Simulation summary

Calculations on NbTaGe (space group #139) with SCAN+rVV10 yield a near-Fermi-level density of states (DOS, window half-width ≈ 0.2 eV) of 0.517 states/eV per atom.
With DFT (LDA), we obtain for W2Co3Ag3 (space group Amm2) (+0.75% shear strain between [100] and [001]) a near-Fermi-level density of states (DOS, window half-width ≈ 0.2 eV) of 1.026 states/eV per atom.
Calculations on TiReFe₄ (space group #216) (on the lattice of TiMnFe4) with vdW-DF2 yield a near-Fermi-level density of states (DOS, window half-width ≈ 0.2 eV) of 1.710 states/eV per atom, a spin polarization near the Fermi level of 0.28 % and a maximum site-projected spin moment of 1.502 μB.
With DFT-HSE06, we obtain for Ti₃Hf₃C₄ (space group #156) (on the lattice of Ti3V3C4) a near-Fermi-level density of states (DOS, window half-width ≈ 0.2 eV) of 0.201 states/eV per atom.
Calculations on BiTeSe₃ (space group #11) (at 0.5 GPa) with DFT-HSE06 yield a near-Fermi-level density of states (DOS, window half-width ≈ 0.2 eV) of 0.252 states/eV per atom.
With r2SCAN-L, we obtain for WPt₅ (space group #189) a near-Fermi-level density of states (DOS, window half-width ≈ 0.2 eV) of 1.094 states/eV per atom.
With DFT (LDA), we obtain for Sn3Te4 (space group R-3m) a near-Fermi-level density of states (DOS, window half-width ≈ 0.2 eV) of 0.549 states/eV per atom.
With MVS, we obtain for Mn2AlB2 MAB phase (space group Cmmm) a near-Fermi-level density of states (DOS, window half-width ≈ 0.2 eV) of 0.679 states/eV per atom, a spin polarization near the Fermi level of -30.66 % and a maximum site-projected spin moment of 2.317 μB. Measurements on it find an ordered moment of 0.71 μB (for Mn, 1.6 K, neutron powder diffraction).
With rMS-RPBEl, we obtain for TiTa₂Mo (space group #123) a near-Fermi-level density of states (DOS, window half-width ≈ 0.2 eV) of 1.320 states/eV per atom, a mean carrier speed at the Fermi energy of 3.904 10⁵ m/s and a ΔE (vs. Immm phase) of 15.13 meV per atom.
With OFR2, we obtain for Zr₄PtCu (space group #97) a near-Fermi-level density of states (DOS, window half-width ≈ 0.2 eV) of 1.062 states/eV per atom.
Calculations on VSnTaS₆ (space group #8) with vdW-DF-cx yield a near-Fermi-level density of states (DOS, window half-width ≈ 0.2 eV) of 0.435 states/eV per atom, a spin polarization near the Fermi level of 50.95 % and a maximum site-projected spin moment of 1.481 μB.
With DFT-r2SCAN, we obtain for Y₃RuSn₃Ge₂ (space group #189) (-1.5% uniaxial strain along [1-100]) a near-Fermi-level density of states (DOS, window half-width ≈ 0.2 eV) of 0.478 states/eV per atom and a σ (uniaxial, tension positive) of 2.208 GPa.